Calculated properties

monoclinic Pd2Ni3(100) surface in C2/m, 7.3 Å thick by MACE-MPA-0 (machine-learned potential) => specific surface energy 1.97 J/m²
trigonal ordered Si0.375Ge0.625 in P3m1, Mn atom occupying a Si lattice site (Mn_{Si}) (site 1 of 3), 1/12 substitution by DFT-PBE => length of lattice vector a 3.987 angstrom, c-axis lattice parameter 13.12 angstrom, average distance from the impurity site to the 4 nearest atoms 2.428 angstrom, ΔV/V (per-atom volumes) 0.386 %
hexagonal indium monosulfide in P63/mmc, isolated sheet, 1 monolayer by PBE+D3(BJ) => cleavage energy 0.29 J/m²
rhombohedral ordered GaTe0.5Se0.5 in R3m, isolated sheet, layer count 3 by PBEsol+D3 (remark: doubtful) => ionisation energy 4.26 eV
Au2O3 in Fdd2, (010) surface, 9.6 Å film by DFT (r2SCAN) => ionisation energy 6.72 eV
trigonal PbBi4Te7 in P-3m1 by r²SCAN+D3(BJ) => length of lattice vector a 4.424 angstrom, c-axis lattice parameter 24.63 angstrom; vs measured: a = 4.426 Å (trigonal)
LaAlGe in I41md, (110) surface, 7.6 Å film by DFT (LDA) => specific surface energy 1.20 J/m²
4H-zinc sulfide(11-20) surface, 7.7 Å thick by DFT-PBE => specific surface energy 0.39 J/m²
rhombohedral Al2B3N5 in R3m, Ge atom occupying an Al lattice site (Ge_{Al}) (site 2 of 2), 1/8 substitution by DFT-PBEsol (remark: doubtful: the moment doesn't fit the electron count, so bands are partly filled on this k-mesh) => theoretical widest gap in the density of states around EF 2.476 eV, theoretical E_LUMO − E_HOMO 0.000 eV
rhombohedral Ta2SiS2 in R-3m by DFT (LDA) => density of electronic states g(E) within roughly 0.2 eV on either side of the Fermi level 0.361 states/eV per atom
monoclinic ordered Cd0.2Zn0.8S in Cm by DFT (r2SCAN) => theoretical widest gap in the density of states around EF 2.007 eV, theoretical E_LUMO − E_HOMO 2.007 eV; vs measured: Cd0.2Zn0.8S (alloy, F-43m): band gap 3.25 eV (film, 190 nm, optical absorption)
tetragonal Ba122(101) surface in I4/mmm, 11.4 Å thick by DFT-PBE (remark: doubtful) => workfunction 4.09 eV; vs measured: BaFe2As2 (122-type iron arsenide, I4/mmm): work function 1.8 eV ((001) face, photoemission spectroscopy)
orthorhombic ordered Ga0.25Al0.75N in Pmc21, neutral interstitial H (H_{i}), 32-atom cell, chemical potentials of the pure elements by DFT (LDA) (remark: doubtful: it includes the strain energy of another functional's geometry) => formation energy 2.77 eV
Fe2NiSi in F-43m, (110) surface, 3.9 Å film by DFT-PBEsol => density of electronic states g(E) within roughly 0.2 eV on either side of the Fermi level 0.790 states/eV per atom, spin polarisation near the Fermi level -22.97 %, maximum site-projected spin moment 2.785 μB
hexagonal Sc2Pb(10-10) surface in P63/mmc, 4.4 Å thick by DFT-PBE => theoretical bandgap energy 0.00 eV
α-GeSe in Pnma, sheet, 3 layers by rVV10 (remark: doubtful: the k-points may have missed a band edge, or a crossing of bands) => ionisation energy 4.82 eV; vs measured: GeSe (orthorhombic (GeS-type, Pnma)): ionisation energy 5.47 eV (photoemission)
MoSi2-type Ti2Pd in I4/mmm, (100) surface, 7.7 Å film by DFT-PBEsol => density of electronic states g(E) within roughly 0.2 eV on either side of the Fermi level 1.277 states/eV per atom
LiGaS2 in Pmn21 by MACE-MPA-0+D3(BJ) (machine-learned potential) => GH 20.83 GPa, aggregate Young's modulus Y (VRH) 55.14 GPa
SrCdSbF in P4/nmm, (100) surface, 6.6 Å film by PBE+D3(BJ) (remark: doubtful: the gap is so narrow that the bands may be crossed or inverted) => theoretical Eg^dir 0.170 eV
MoReS4 in C2/m by PBE+D3(BJ) => length of lattice vector a 24.67 angstrom, b-axis length 3.110 angstrom, c-axis lattice parameter 5.443 angstrom, crystal density 6.689 g/cm^3, mean NN distance 2.385 angstrom, conventional unit cell angle β 102.6 °
orthorhombic Cd3SSeTe(010) surface in Imm2, 8.8 Å thick by PBE+D3 => electron affinity 4.10 eV
MgCdZn4O6 in P3m1, neutral Zn vacancy (site 1 of 4), 36-atom cell by DFT-PBEsol => average outward movement of the atoms coordinating the defect site 0.372 angstrom, displacement d_max of the most displaced host atom 0.415 angstrom
monoclinic PtPdSi2(010) surface in P21/m, 7.2 Å thick by DFT-PBEsol => density of electronic states g(E) within roughly 0.2 eV on either side of the Fermi level 0.354 states/eV per atom
monoclinic Sn3S2Se4 in Cm, isolated sheet, 1 monolayer by HSE06@PBE => theoretical bandgap energy 1.49 eV
Pb2SeTe in R-3m, (11-20) surface, 9.0 Å film by DFT-PBE => specific surface energy 0.23 J/m²
trigonal In3P2Sb(11-20) surface in P3m1, 4.3 Å thick by DFT-PBEsol => specific surface energy 0.43 J/m²
InAlAsBi in R3m, (11-20) surface, 11.2 Å film by RPBE (remark: doubtful: it includes the strain energy of another functional's geometry) => specific surface energy 0.34 J/m²
cubic BaCd3O4 in Pm-3m by MACE-MPA-0 (machine-learned potential) (remark: doubtful: the cell and its end members may not have kept one structure) => formation energy referenced to the Fm-3m phases of BaO and CdO 168.1 meV/atom
triclinic In8O11N in P1, pair in the far arrangement by DFT (LDA) (remark: doubtful: the cells may differ in a second way, such as a distortion that only some of them made, so their differences needn't come from the stated change) => theoretical widest gap in the density of states around EF 0.372 eV, theoretical E_LUMO − E_HOMO 0.000 eV
rhombohedral InGa2Al2Sb5(11-20) surface in R3m, 8.8 Å thick by r²SCAN0+D4 => ionisation energy 5.49 eV
trigonal CoCu(10-10) surface in P-3m1, 6.5 Å thick by DFT-PBEsol => specific surface energy 2.18 J/m²
trigonal TaMoN2 in P-3m1, O atom occupying a N lattice site (O_{N}), 1/18 substitution by DFT-PBEsol => length of lattice vector a 2.864 angstrom, c-axis lattice parameter 5.756 angstrom, average distance from the impurity site to the 6 nearest atoms 2.234 angstrom, ΔV/V (per-atom volumes) 0.122 %